Cu6Hg3As4S12 (R3): theory against experiment

### Volume
| source | value | notes |
|---|---|---|
| PBE | 21.26 Å³/atom | calculated |
| r2SCAN | 20.46 Å³/atom | calculated |
| PBEsol | 19.84 Å³/atom | calculated |
| r2SCAN+D3(BJ) | 20.03 Å³/atom | calculated |
| PET-MAD-S 1.6+D3(BJ) (machine-learned potential) | 20.03 Å³/atom | calculated |
| PET-MAD-S 1.6 (machine-learned potential) | 20.49 Å³/atom | calculated |
| MACE-MPA-0+D3(BJ) (machine-learned potential) | 20.15 Å³/atom | calculated |
| HSE06 | 20.78 Å³/atom | calculated |
| expt. | 20.43 Å³/atom | diffraction |
| expt. | 20.31 Å³/atom | diffraction |

### Lattice constant c
| source | value | notes |
|---|---|---|
| PBE | 9.459 Å | calculated |
| PBEsol | 9.249 Å | calculated |
| expt. | 9.329 Å | diffraction |
| expt. | 9.36 Å | diffraction |

### Density
| source | value | notes |
|---|---|---|
| PBE | 5.21 g/cm³ | calculated |
| r2SCAN | 5.41 g/cm³ | calculated |
| PBEsol | 5.581 g/cm³ | calculated |
| HSE06 | 5.33 g/cm³ | calculated |
| expt. | 5.5 g/cm³ | aktashite |

### Lattice constant a
| source | value | notes |
|---|---|---|
| PBE | 13.95 Å | calculated |
| PBEsol | 13.63 Å | calculated |
| expt. | 13.73 Å | aktashite |
| expt. | 13.75 Å | diffraction |